| crystal | symmetry | system | measured | theory | result |
|---|---|---|---|---|---|
| monoclinic RbKLuF₅ | C2/m | - | - | HSE | theoretical energy gap 8.50 eV |
| Sb2S3 | P21/m | - | Sb2S3 (Pnma): refractive index = 3.308 (at 1550 nm, crystalline state, ellipsometry); Sb2S3 (stibnite, Pnma): size of the birefringence = 0.61 (single crystal, at 610 nm, difference of two measured principal indices) | r2SCAN, of the electrons alone, at long wavelengths | n_max − n_min 0.858; optical refractive index 3.336 |
| orthorhombic LiAu₂PS₄ | I222 | - | - | r²SCAN | optical permittivity ε_opt 6.69 |
| monoclinic SiTeSe | Cc | - | - | r2SCAN+rVV10, averaged at 300 K | ⟨m_h*⟩ 0.77 mₑ |
| KAg2Sn2 | I4/mmm | wavelength: 633, thickness: 10 | - | GGA-PBEsol | minimum plasma frequency over polarization directions 4.65 eV; E_p,mid/E_p,max of the three principal plasma energies 0.82; transparency bandwidth above the lowest plasmon energy 0.00 eV; optical reflectivity at a wavelength of 633 nm 48 %; plasmonic FOM (−Re ε/Im ε) at 633 nm 0.00; lightness index L* 76 |
| rhombohedral Ta₃C₂ | R3̄m | - | - | r²SCAN | ΔE_f -0.71 eV atom⁻¹ |
| tetragonal rubidium tantalate (RbTaO₃) | P4mm | - | RbTaO3 (C2/m): volume = 16.53 Å³/atom (diffraction) | r²SCAN | mean atomic volume 16.2 Å³/atom |
| trigonal LaCuZnP₂ | P3m1 | - | - | GGA-PBE | net magnetic moment μ 0.00 μB per atom |
| 2H-YCuO2 | P63/mmc | temperature: 300 | - | r²SCAN | largest eigenvalue of κ_lat (r2SCAN, phonon BTE, T = 300 K) 26.60 W/mK; lattice contribution to the thermal conductivity at 300 K (directional average, single isotope per element, r2SCAN + BTE) 22.34 W/mK; r2SCAN BTE 4ph share of heat-carrying phonon scattering at T = 300 K 13 %; Λ at κ_cum/κ_L = 0.5 (r2SCAN phonon BTE, 300 K) 187.9 nm |
| hexagonal Ba₄CdGe₆ | P6̄m2 | - | - | GGA-PBE | mean atomic volume 30.9 Å³/atom |
| cubic Nb₆HgPb | Pm3̄ | - | - | r²SCAN | density 10.68 g cm⁻³; E_coh per atom 5.16 eV atom⁻¹; DOS(E_F) 1.339 per eV per atom |
| LiCaFeAs2 | Cmc21 | - | - | r²SCAN | E(lowest non-FM order) − E(FM) -433 meV per magnetic atom |